{"compound": "cubic Pd₂AgZn", "space_group": "Fm3̄m", "system": "at 16 GPa", "method": "hybrid DFT (HSE06)", "electronic density of states near the Fermi level (within about 0.2 eV) [states/eV per atom]": 0.119}
{"compound": "trigonal KPS₂", "space_group": "P3̄m1", "method": "SCAN", "formation enthalpy [eV/atom]": -0.46}
{"compound": "monoclinic BeZnCd₄Se₆", "space_group": "Cm", "system": "on the lattice of BeZnCd4S6", "method": "r2SCAN+SOC", "computed band gap [eV]": 1.89}
{"compound": "InSb2Se", "space_group": "P-1", "method": "DFT (r2SCAN)", "effective mass of electrons [m_0]": 0.46}
{"compound": "Ge3Si", "space_group": "Pmma", "method": "DFT-LDA", "formation enthalpy [eV/atom]": 0.02}
{"compound": "trigonal IrPt₂Al₂", "space_group": "P3̄m1", "system": "at 20 GPa", "method": "PET-OMAD-S (machine-learned potential)", "lowest optical phonon frequency at Γ (imaginary shown as negative) [cm⁻¹]": 144.8}
{"compound": "trigonal VTaCSe₂", "space_group": "P3m1", "method": "OFR2", "remark": "doubtful: it includes the strain energy of another functional's geometry", "formation enthalpy [eV/atom]": -0.81}
{"compound": "CdIr2Sn2", "space_group": "P-3m1", "system": "+3% biaxial strain in the (0001) plane", "method": "hybrid DFT (HSE06)", "electronic density of states near the Fermi level (within about 0.2 eV) [states/eV per atom]": 0.388, "strain energy Es [meV/atom]": 24.08, "average of the two in-plane principal stresses (tension taken as positive) [GPa]": 6.194}
{"compound": "inverse Heusler Mn₂CoSi", "method": "DFT-LDA", "total magnetic moment per atom [Bohr magnetons per atom]": 0.75}
{"compound": "tetragonal TmSc₂O₄I", "space_group": "P4/mmm", "method": "DFT (PBEsol)", "remark": "without LO-TO splitting", "maximum zone-center phonon frequency (no LO-TO splitting) [cm⁻¹]": 563}
{"compound": "BaZnPH", "space_group": "P3m1", "method": "MACE-MPA-0+D3(BJ) (machine-learned potential)", "elastic modulus C44 [GPa]": 45.32, "Hill-averaged Poisson ratio": 0.242, "longitudinal sound velocity vl (polycrystalline) [km s⁻¹]": 4.557, "polycrystalline transverse sound velocity [km s⁻¹]": 2.659, "elastic-constant Debye temperature TD [K]": 328.5}
{"compound": "hexagonal BaPdSb", "space_group": "P6̄m2", "system": "on the lattice of BaPdAs", "method": "DFT (PBEsol)", "basal-plane ρλ [10⁻¹⁶ Ω m²]": 12.15, "ρ × λ parallel to the c axis [10⁻¹⁶ Ω m²]": 72.36}
{"compound": "tetragonal dilithium cyanamide (Li₂CN₂)", "space_group": "I4/mmm", "method": "DFT (PBEsol)", "lowest optical phonon frequency at Γ (imaginary shown as negative) [cm⁻¹]": 282.7, "average lattice thermal conductivity at room temperature [W m⁻¹ K⁻¹]": 14.64, "phonon thermal conductivity perpendicular to the c-axis at room temperature [W m⁻¹ K⁻¹]": 15.43, "c-axis phonon thermal conductivity κph at room temperature [W m⁻¹ K⁻¹]": 13.06, "orientation-averaged phonon thermal conductivity at room temperature for isotopically pure material [W m⁻¹ K⁻¹]": 14.91}
{"compound": "Cs2Pt3Te4", "space_group": "Fmmm", "method": "DFT-LDA", "formation enthalpy [eV/atom]": -0.60}
{"compound": "LaNbO4", "space_group": "I41/amd", "method": "PET-OMat-S (machine-learned potential)", "average lattice thermal conductivity at room temperature [W m⁻¹ K⁻¹]": 4.320, "phonon thermal conductivity perpendicular to the c-axis at room temperature [W m⁻¹ K⁻¹]": 3.652, "c-axis phonon thermal conductivity κph at room temperature [W m⁻¹ K⁻¹]": 5.657, "orientation-averaged phonon thermal conductivity at room temperature for isotopically pure material [W m⁻¹ K⁻¹]": 4.324}
{"compound": "hexagonal KCuS", "space_group": "P6₃/mmc", "method": "MACE-MPA-0 (machine-learned potential)", "remark": "without LO-TO splitting", "maximum zone-center phonon frequency (no LO-TO splitting) [cm⁻¹]": 224}
{"compound": "Ca3SiF2", "space_group": "Cmcm", "method": "DFT (r2SCAN)", "remark": "doubtful", "hole effective mass (harmonic mean over directions) [m_0]": 0.517}
{"compound": "2H-tungsten(IV) sulfide", "space_group": "P6₃/mmc", "method": "DFT-LDA", "computed band gap [eV]": 0.94, "experiment": "band gap 1.3 eV (single crystal, p-type)"}
{"compound": "monoclinic CoCu₂Ni", "space_group": "C2/m", "method": "HSE03", "electronic density of states near the Fermi level (within about 0.4 eV) [states/eV per atom]": 0.267, "spin polarization near EF [%]": -15.94, "maximum local spin moment [Bohr magnetons]": 2.134}
{"compound": "orthorhombic Y₂Au₂Al", "space_group": "Cmmm", "method": "PET-MAD-S 1.6 (machine-learned potential)", "bulk modulus B [GPa]": 78}
{"compound": "trigonal Sc₅FeS₆", "space_group": "P3̄1m", "method": "PBEsol+SOC", "remark": "not the ground state", "total magnetic moment per atom [Bohr magnetons per atom]": 0.17}
{"compound": "tetragonal LaY₃O₄F₄", "space_group": "I4mm", "method": "HSE06+BSE", "remark": "doubtful", "exciton binding energy (lowest direct state) [eV]": 1.154, "lowest bright exciton energy [eV]": 5.432, "refractive index n at 589 nm with electron-hole interaction": 1.895}
{"compound": "monoclinic ZnCdHgSe₂Te", "space_group": "Cm", "method": "SG4", "remark": "doubtful: it includes the strain energy of another functional's geometry", "E_mix (ref. Cd₂HgSe₂Te and Zn₂HgSe₂Te, both P3m1) [meV/atom]": 0.056}
{"compound": "trigonal Cd₂HgZnTe₄", "space_group": "P3m1", "system": "+6.75% shear strain between [0001] and [11-20]", "method": "Stillinger-Weber (force field)", "remark": "without LO-TO splitting", "maximum zone-center phonon frequency (no LO-TO splitting) [cm⁻¹]": 262}
{"compound": "monoclinic BaSr₂Zn₃O₆", "space_group": "C2", "method": "hybrid DFT (HSE06)", "computed minimum direct band gap [eV]": 3.837}
{"compound": "Cs3Ag2Cl", "space_group": "P4/mmm", "method": "DFT (PBEsol)", "elastic modulus C44 [GPa]": 8.54, "Hill-averaged Poisson ratio": 0.239, "longitudinal sound velocity vl (polycrystalline) [km s⁻¹]": 2.172, "polycrystalline transverse sound velocity [km s⁻¹]": 1.272, "elastic-constant Debye temperature TD [K]": 125.0}
{"compound": "tetragonal AgYSn₂", "space_group": "P4/mmm", "system": "on the lattice of MgYSn2", "method": "hybrid DFT (HSE06)", "remark": "doubtful", "average Fermi velocity [10⁵ m/s]": 7.660}
{"compound": "orthorhombic FrTlInCl₃", "space_group": "Cmmm", "method": "DFT (PBEsol)", "cell volume per atom [Å³ per atom]": 35.8}
{"compound": "orthorhombic ScPt₂Zn₃", "space_group": "Cmmm", "method": "DFT (r2SCAN)", "electronic density of states near the Fermi level (within about 0.4 eV) [states/eV per atom]": 0.483}
{"compound": "rhombohedral thallous hexafluorophosphate (TlPF₆)", "space_group": "R3̄m", "method": "DFT-LDA", "cell volume per atom [Å³ per atom]": 13.3, "experiment": "TlPF6 (Pa-3): volume 15.64 Å³/atom (diffraction)"}
{"compound": "monoclinic LaGaSeS", "space_group": "Pm", "method": "hybrid DFT (HSE06)", "average distance from the Ga site to its 3 nearest neighbors [Å]": 2.522}
{"compound": "MgZr3Pt2CuAl2", "space_group": "Amm2", "method": "TM", "computed band gap [eV]": 0.00}